compound & space group & system & experimental value & method & remark & result \\
\hline
Na2AsInTe4 & #10 & - & - & MVS & doubtful & hole effective mass mh* harmonically averaged over directions 0.711 m0 \\
HfZnGa2 & #12 & - & - & r2SCAN & - & mean atomic volume 16.2 Å3/atom \\
MgSc2HfN4 & #10 & - & - & r2SCAN & - & heat of formation -1.91 eV atom⁻¹ \\
ordered Ga1.5Al0.5AsBi & #25 & - & - & PBEsol & - & heat of formation -0.07 eV atom⁻¹ \\
D019 WCo3 & #194 & -3% uniaxial strain along [0001] & - & PET-OMat-S (machine-learned potential) & without LO-TO splitting & ω_max(Γ) 335 cm^-1 \\
CaPtAl & #189 & - & - & PET-OMAD-S (machine-learned potential) & - & shear modulus (VRH average) 35.25 GPa; Hill-averaged Young's modulus 93.62 GPa; elastic stiffness constant C11 126.4 GPa; elastic stiffness constant C12 68.75 GPa; elastic stiffness constant C13 70.23 GPa; elastic stiffness constant C33 147.3 GPa \\
CaMg3Ge8 & #166 & - & - & HISS & - & density of states N(E) averaged over approximately EF ± 0.4 eV 0.156 states/eV per atom \\
NbAu3 & R-3m & - & - & r2SCAN & doubtful: it relaxed to a cell whose proportions differ from the given one's by over 8% & mean atomic volume 17.9 Å3/atom \\
KCaCO3F & #187 & - & volume = 14.32 Å³/atom (293 K, diffraction) & PBEsol & - & mean atomic volume 14.2 Å3/atom \\
CuNi4AlP & #123 & - & - & PBEsol & - & heat of formation -0.50 eV atom⁻¹ \\
BaHgAsH & P4/nmm & -0.5% biaxial strain in the (001) plane & - & HSE03 & doubtful: it relaxed to a cell whose proportions differ from the given one's by over 8%; without LO-TO splitting & ω_max(Γ) 765 cm^-1 \\
Bi2InTeSe3Cl & #8 & - & - & MS-PBEl & doubtful: it includes the strain energy of another functional's geometry & heat of formation -0.39 eV atom⁻¹ \\